Calculated properties

rev-vdW-DF2 predicts that PNBrCl in Cm (superlattice, 2/2 stacking) has a volume of 25 A^3/atom.
DFT-LDA predicts that hcp elemental silver in P6₃/mmc has a volume of 16 A^3/atom. Experiment gives Ag (P63/mmc) a volume of 17.81 Å³/atom (diffraction).
PET-MAD-S 1.6 (machine-learned potential) predicts that Hf₃Zr₃GeBi₂ in P-6 (superlattice, 1/1 stacking) has a formation enthalpy of -0.4 eV per atom.
GGA-PBEsol predicts that inverse Heusler Fe₂CoGa has a magnetization M of 1.3 μB per atom. As measured, Fe2CoGa (L2_1, Fm-3m) has a saturation moment per atom of 1.27 μB.
r2SCAN meta-GGA gives chalcopyrite zinc tin diarsenide a volume of 25 A^3/atom. Measurements on it find a volume of 25.04 Å³/atom (diffraction).
EAM (force field) gives TaCoMo in Imma (1 + 1 superlattice) a bulk elastic modulus of 176 GPa.
PET-OMat-S (machine-learned potential) predicts that CdHgZn₄Se₂Te₄ in C222 (superlattice, 2/2 stacking) has a volume of 27 A^3/atom.
rVV10 predicts that TaNbS in P21/m (2 + 2 superlattice) has a bulk elastic modulus of 83 GPa.